Simulation summary

Calculations on InBiS2 [R-3m] (+2.4% biaxial strain in the (0001) plane) with MACE-MPA-0 (machine-learned potential) yield a ΔE vs. the undeformed cell of 12.54 meV atom⁻¹ and a direction-averaged in-plane stress σip (positive for tension) of 3.073 GPa.
Calculations on SnMgC2N4 [R-3m] with evGW0@r²SCAN yield a calculated direct band gap of 3.493 eV.
With DFT-r2SCAN, we obtain for Ga2B4N3As3 [Amm2] a harmonic average of the effective mass of holes over crystal directions of 0.465 mₑ.
With PET-OMat-S (machine-learned potential), we obtain for RuSmGe [P4/nmm] an E_form of -0.7 eV/atom.
Calculations on SrCaF4 [P4/mmm] (-3% biaxial strain in the (001) plane) with DFT-r2SCAN yield a volume per atom of 14 Å^3/atom.
Calculations on PtSnTi2S8 [P2/m] (biaxially strained by -0.5% in the (001) plane) with r²SCAN+D3(BJ) yield a volume per atom of 20 Å^3/atom.
Calculations on CoPt [Pnma] with r²SCAN+rVV10 yield an E_form of -0.1 eV/atom. As measured, CoPt (P4/mmm) has a formation enthalpy of -0.13 eV/atom (thermochemical compilation).
Calculations on half-Heusler BiNiTb with WC yield a magnetization M of 2.0 μ_B/atom.